We ran DFT (r2SCAN) on BaAgCuSiTe4 (I-4, #82) and found that its mean atomic volume is 31.1 Å^3/atom. When TlMgGa4O8 (thallium magnesium gallium oxide) (F-43m, #216) is calculated with DFT (r2SCAN), the mean atomic volume is 11.4 Å^3/atom. When germanium disulfide (GeS2) (P-4m2, #115) is calculated with DFT (r2SCAN), the mean atomic volume is 23.9 Å^3/atom. In the lab, GeS2 (I-42d) shows a volume of 22.88 Å³/atom (diffraction). When Dy4PbSb3 (dysprosium lead antimonide) (Pm-3m, #221) is calculated with DFT (r2SCAN), the mean atomic volume is 29.9 Å^3/atom. We ran DFT (r2SCAN) on MgGa2GeN4 (Pmn21, #31) and found that its mean atomic volume is 11.5 Å^3/atom. When monoclinic double perovskite La2MgHfO6 is calculated with DFT (r2SCAN), the mean atomic volume is 13.2 Å^3/atom. When Al6C5 (R-3c) is calculated with hybrid DFT (HSE06), the mean atomic volume is 14.4 Å^3/atom. We ran DFT (r2SCAN) on AlTi7N8 (P4/mmm) and found that its mean atomic volume is 9.4 Å^3/atom. We ran r²SCAN+rVV10 on Li2CaSi4S4 (P-3m1) and found that its mean atomic volume is 20.3 Å^3/atom. When C40 TaSi2 (P6422) is calculated with DFT (r2SCAN), the mean atomic volume is 14.4 Å^3/atom. Experimentally, TaSi2 (P6422) has a volume of 14.47 Å³/atom (diffraction). We ran DFT (r2SCAN) on MgW2C3 (magnesium tungsten carbide) (C2/m, #12) and found that its mean atomic volume is 10.4 Å^3/atom. When Hf3V4O16 (P-1) (no spin) is calculated with r²SCAN+U, the mean atomic volume is 12.5 Å^3/atom. We ran DFT (r2SCAN) on ScRh(BO3)2 (R-3, #148) and found that its mean atomic volume is 9.5 Å^3/atom. We ran DFT (r2SCAN) on Zn5Ga12O2N14 (Pnnm) and found that its mean atomic volume is 11.6 Å^3/atom. We ran r²SCAN+U on TiW2O8 (Cm) and found that its mean atomic volume is 13.4 Å^3/atom. When Hg2TeF5 (Cm, #8) is calculated with r²SCAN+rVV10, the mean atomic volume is 18.0 Å^3/atom.